DFT results

With DD-r2SCANH+SOC, we obtain for GaAlSeS in P3m1 a calculated widest gap near the Fermi level of 2.498 eV and a calculated gap between filled and empty levels of 2.498 eV.
In the lab, BeS (F-43m) shows a band gap of 5.5 eV. With HSE06, we obtain for B3 beryllium sulphide a calculated widest gap near the Fermi level of 4.062 eV and a calculated gap between filled and empty levels of 4.062 eV.
Calculations on the magnesium cadmium zinc oxide MgCd2Zn2O5 in Cm, no. 8 with LDA yield a calculated widest gap near the Fermi level of 0.368 eV and a calculated gap between filled and empty levels of 0.368 eV.
Calculations on a neutral phosphorus vacancy (site 3 of 7) in indium gallium aluminum phosphide In4Ga2AlP7 in R3m, no. 160 (42-atom cell) with GGA-PBEsol (remark: doubtful: the moment doesn't fit the electron count, so bands are partly filled on this k-mesh) yield a calculated widest gap near the Fermi level of 0.389 eV and a calculated gap between filled and empty levels of 0.000 eV.
With LDA, we obtain for a silver atom occupying a magnesium lattice site in magnesium cadmium zinc selenide MgCdZn2Se4 in I-42m, no. 121 (1 in 5) a calculated widest gap near the Fermi level of 0.961 eV and a calculated gap between filled and empty levels of 0.000 eV.
Calculations on a phosphorus atom occupying a nickel lattice site in BaNiO3 (barium nickelate) in P63mc, no. 186 (16.7% P) with HSE06 (remark: doubtful: the cell may not be fully relaxed) yield a calculated widest gap near the Fermi level of 1.429 eV and a largest spin moment on one atom of 0.788 μB.
In experiments on undoped MgGeO3 (Pbca), the optical gap is 5.68 eV (polycrystal, 295 K, diffuse reflectance). With HSE06, we obtain for a gold atom occupying a magnesium lattice site (site 2 of 2) in clinopyroxene magnesium metagermanate in C2/c, no. 15 (25% Au) a calculated widest gap near the Fermi level of 1.988 eV, a calculated gap between filled and empty levels of 1.988 eV, a net spin moment of the cell of 1 μB and a largest spin moment on one atom of 0.522 μB.
With LDA, we obtain for Hg substituting for Al in AgCd2AlS4 in I-42m (1 in 4) (remark: doubtful: the moment doesn't fit the electron count, so bands are partly filled on this k-mesh) a calculated widest gap near the Fermi level of 1.032 eV and a calculated gap between filled and empty levels of 0.000 eV.
Experiment gives undoped CdP2 (P43212) a band gap of 2.02 eV (single crystal, 293 K). Calculations on Al substituting for P (site 2 of 2) in CdP2 in Pna21 (1 in 16) with r2SCAN-L yield a calculated widest gap near the Fermi level of 0.559 eV and a calculated gap between filled and empty levels of 0.559 eV.
Calculations on a lead atom occupying a lithium lattice site (next to 1 As, 3 Li and 2 Sb) in Cs2Li4AsSb in Pmm2, no. 25 (1 in 16) with rev-vdW-DF2 yield a calculated widest gap near the Fermi level of 0.730 eV and a calculated gap between filled and empty levels of 0.000 eV.
Calculations on CsFeS2O8 in P-3 with HSE06 (remark: not the ground state; doubtful) yield a calculated widest gap near the Fermi level of 3.706 eV.
With M06-SX, we obtain for ReSTe in F-43m a calculated widest gap near the Fermi level of 0.889 eV and a calculated gap between filled and empty levels of 0.889 eV.
With HSE06, we obtain for a potassium atom occupying a strontium lattice site in tetragonal strontium molybdate (1 in 8) a calculated widest gap near the Fermi level of 4.971 eV, a calculated gap between filled and empty levels of 0.000 eV, a net spin moment of the cell of 1 μB and a largest spin moment on one atom of 0.104 μB.
With LC-ωPBE, we obtain for an iodine atom occupying a chlorine lattice site (site 2 of 3) in potassium manganese mercury chloride K2MnHgCl6 in P-1, no. 2 (1 in 18) (remark: not the ground state) a calculated widest gap near the Fermi level of 7.527 eV, a calculated gap between filled and empty levels of 7.527 eV, a net spin moment of the cell of 15 μB and a largest spin moment on one atom of 4.558 μB.
As measured, SnO2 (Pbcn) has a band gap of 3.74 eV (film, optical transmission). With HSE06, we obtain for a boron atom occupying a tin lattice site in scrutinyite-type stannic oxide (1 in 8) a calculated widest gap near the Fermi level of 2.282 eV, a calculated gap between filled and empty levels of 2.282 eV, a net spin moment of the cell of 1 μB and a largest spin moment on one atom of 0.634 μB.
With HSE06, we obtain for a thallium atom occupying an indium lattice site (site 2 of 2) in gadolinium indium oxide Gd3InO6 in R-3, no. 148 (1 in 4) a calculated widest gap near the Fermi level of 4.248 eV, a calculated gap between filled and empty levels of 4.248 eV, a net spin moment of the cell of 84 μB and a largest spin moment on one atom of 6.927 μB.